Simulation summary

Within HSE06, trigonal HfAl$_4$C$_4$ (#164) is found to have a calculated smallest direct band-gap energy E$_g$,dir of 1.35 eV and a calculated energy gap including spin-orbit interaction of 0.45 eV.
monoclinic LaCuTeSe (#14) was studied in HSE06, where its calculated smallest direct band-gap energy E$_g$,dir equals 1.02 eV and its calculated energy gap including spin-orbit interaction equals 0.81 eV.
Within HSE06, rhombohedral SrZnHf$_2$O$_6$ (#148) is found to have a calculated smallest direct band-gap energy E$_g$,dir of 5.81 eV.
NaCoF3 (Pnma) was studied in HSE06, where its calculated smallest direct band-gap energy E$_g$,dir equals 5.12 eV, its crystal density equals 3.88 g/cm³ and its decomposition energy ΔE$_d$ (compound minus competing phases) equals -9 meV per atom.
orthorhombic MgNi$_2$O$_4$ (#74) was studied in r2SCANh, where its calculated smallest direct band-gap energy E$_g$,dir equals 2.08 eV, its crystal density equals 4.97 g/cm³ and its decomposition energy ΔE$_d$ (compound minus competing phases) equals 4 meV per atom.
Within HSE06, tetragonal Ba$_2$SrGe$_2$O$_7$ (#139) is found to have a calculated smallest direct band-gap energy E$_g$,dir of 3.60 eV and a calculated energy gap including spin-orbit interaction of 3.16 eV.
hexagonal CaCuP (#194) was studied in r2SCANh, where its calculated smallest direct band-gap energy E$_g$,dir equals 1.51 eV, its crystal density equals 4.06 g/cm³ and its decomposition energy ΔE$_d$ (compound minus competing phases) equals -142 meV per atom.
monoclinic Cd$_2$P$_3$Cl (#15) was studied in HSE06, where its calculated smallest direct band-gap energy E$_g$,dir equals 2.36 eV.
Within HSE06, CaSb2O4 (C2/m) is found to have a calculated smallest direct band-gap energy E$_g$,dir of 4.11 eV and a calculated energy gap including spin-orbit interaction of 3.72 eV.
orthorhombic Ca$_2$BeP$_2$ (#72) was studied in HSE06, where its calculated smallest direct band-gap energy E$_g$,dir equals 1.79 eV.
monoclinic Rb$_2$Bi$_2$Hf$_3$S$_{10}$ (#12) was studied in r2SCAN+rVV10, where its calculated smallest direct band-gap energy E$_g$,dir equals 1.54 eV.
Within HSE06, hexagonal NaY$_3$SiS$_7$ (#173) is found to have a calculated smallest direct band-gap energy E$_g$,dir of 3.34 eV.
LiScS2 (Pmmn) was studied in r2SCAN+rVV10, where its calculated smallest direct band-gap energy E$_g$,dir equals 1.88 eV.
As measured, MoTe2 (P63/mmc) has a smallest direct gap of 1.03 eV (room-temperature photoluminescence) and a band gap of 1.0 eV (2H, bulk, indirect). 2H-MoTe$_2$ was studied in HSE06, where its calculated smallest direct band-gap energy E$_g$,dir equals 1.41 eV and its calculated energy gap including spin-orbit interaction equals 1.14 eV.
Within HSE06, tetragonal FrMgSb (#129) is found to have a calculated smallest direct band-gap energy E$_g$,dir of 1.42 eV and a calculated energy gap including spin-orbit interaction of 1.12 eV.
Within HSE06, Ga2Al5IrO12 (P-1) is found to have a calculated smallest direct band-gap energy E$_g$,dir of 3.59 eV and a calculated energy gap including spin-orbit interaction of 3.33 eV.
trigonal Ba$_4$Sr$_4$Ca$_4$H$_5$F$_{19}$ (#156) was studied in HSE06, where its calculated smallest direct band-gap energy E$_g$,dir equals 5.03 eV, its calculated energy gap including spin-orbit interaction equals 4.91 eV, its crystal density equals 3.93 g/cm³ and its decomposition energy ΔE$_d$ (compound minus competing phases) equals 39 meV per atom.
Within HSE06, orthorhombic Gd$_3$GaO$_6$ (#36) is found to have a calculated smallest direct band-gap energy E$_g$,dir of 5.43 eV and a calculated energy gap including spin-orbit interaction of 5.26 eV.
Within HSE06, orthorhombic BeZnAsI (#33) is found to have a calculated smallest direct band-gap energy E$_g$,dir of 3.03 eV and a calculated energy gap including spin-orbit interaction of 2.84 eV.
monoclinic Ba$_2$Sc$_2$(B$_2$O$_5$)(BO$_3$)$_2$ (#15) was studied in HSE06, where its calculated smallest direct band-gap energy E$_g$,dir equals 5.32 eV.
trigonal RbNa$_2$Al$_3$Ti$_6$N$_{12}$ (#164) was studied in HSE06, where its calculated smallest direct band-gap energy E$_g$,dir equals 3.07 eV.
triclinic Ag15 Al1 S16 Se8 Sn7 Tc1 (P1, No. 1) was studied in HSE06, where its calculated smallest direct band-gap energy E$_g$,dir equals 1.04 eV.
Within HSE06, cubic GaAlW$_3$O$_{12}$ (#198) is found to have a calculated smallest direct band-gap energy E$_g$,dir of 6.15 eV.
Mg11Ga18S36 (P1) was studied in HSE06, where its calculated smallest direct band-gap energy E$_g$,dir equals 3.66 eV, its calculated energy gap including spin-orbit interaction equals 3.63 eV and its crystal density equals 2.90 g/cm³.
Within r2SCAN, RuTeSe (P213) is found to have a calculated smallest direct band-gap energy E$_g$,dir of 0.81 eV.
When MgZnO2 (alloy, P63mc) is measured, the band gap is 4.5 eV (film). MgZnO2 (Fd-3m) was studied in HSE06, where its calculated smallest direct band-gap energy E$_g$,dir equals 4.68 eV.
Within PBE0, Li4Sr3Si2N6 (C2/m) is found to have a calculated smallest direct band-gap energy E$_g$,dir of 4.11 eV, a calculated energy gap including spin-orbit interaction of 3.85 eV, a crystal density of 3.78 g/cm³ and a decomposition energy ΔE$_d$ (compound minus competing phases) of 69 meV per atom.
Within HSE06, orthorhombic ordered Cs$_{0.5}$Rb$_{0.5}$BaHfTaO$_6$ (#63) is found to have a calculated smallest direct band-gap energy E$_g$,dir of 3.43 eV.
triclinic Er$_3$As$_5$O$_{12}$ (#1) was studied in r2SCAN (remark: 4f levels left out), where its calculated smallest direct band-gap energy E$_g$,dir equals 4.10 eV and its calculated energy gap including spin-orbit interaction equals 4.07 eV.
Within HSE06, monoclinic ordered ZnGa$_{0.75}$Al$_{1.25}$O$_4$ (#3) is found to have a calculated smallest direct band-gap energy E$_g$,dir of 5.35 eV, a calculated energy gap including spin-orbit interaction of 5.31 eV, a crystal density of 5.24 g/cm³ and a decomposition energy ΔE$_d$ (compound minus competing phases) of 5 meV per atom.
Experimentally, Ga2O3 (R-3c) has a smallest direct gap of 5.32 eV (corundum). Within HSE06, alpha-Ga2O3 (R-3c) is found to have a calculated smallest direct band-gap energy E$_g$,dir of 4.88 eV.
Within HSE06+D3, tetragonal Ge$_7$Se$_{12}$F$_4$ (#81) is found to have a calculated smallest direct band-gap energy E$_g$,dir of 2.64 eV, a calculated energy gap including spin-orbit interaction of 2.47 eV, a crystal density of 4.68 g/cm³ and a decomposition energy ΔE$_d$ (compound minus competing phases) of 18 meV per atom.